Computed values

When HfGeSi2O8 in No. 119 (-1.6% biaxial strain in the (001) plane) is calculated with PBE, the mean atomic volume is 10.2 Å³/atom.
We ran PBEsol on ordered InP0.25As0.75 in No. 160 (+4.5% biaxial strain in the (0001) plane) and found that its mean atomic volume is 29.3 Å³/atom.
When InGaNAs in No. 156 is calculated with PBE+D3(BJ), the mean atomic volume is 19.3 Å³/atom.
We ran r²SCAN on ordered Sc0.75Al0.25N in No. 123 and found that its mean atomic volume is 10.7 Å³/atom.
Experiment gives Ag (Fm-3m) a volume of 17.06 Å³/atom (diffraction). We ran PBE on Ag in No. 225 and found that its mean atomic volume is 17.9 Å³/atom.
Experimentally, MgCl2 (P-3m1) has a volume of 22.68 Å³/atom (diffraction). We ran PET-OMat-S+D3(BJ) (machine-learned potential) on MgCl2 in Pmma and found that its mean atomic volume is 22.5 Å³/atom.
We ran PBE on TaW3 in Cmmm and found that its mean atomic volume is 16.6 Å³/atom.
As measured, ZrPtSi (Pnma) has a volume of 16.17 Å³/atom (295 K, diffraction). We ran PET-OMAD-S (machine-learned potential) on ZrPtSi in No. 62 and found that its mean atomic volume is 16.0 Å³/atom.
We ran PBE on Bi3AlO6 in No. 146 and found that its mean atomic volume is 14.6 Å³/atom.
Experiment gives Nb (Im-3m) a volume of 17.98 Å³/atom (diffraction). When hexagonal close-packed Nb is calculated with PBEsol, the mean atomic volume is 18.0 Å³/atom.
When CoSnH3 in No. 63 (at 4 GPa) is calculated with r2SCAN+rVV10, the mean atomic volume is 9.4 Å³/atom.
When ordered Al0.75Ga0.25P in No. 8 (+3.6% uniaxial strain along [010]) is calculated with GFN1-xTB (tight binding), the mean atomic volume is 22.1 Å³/atom.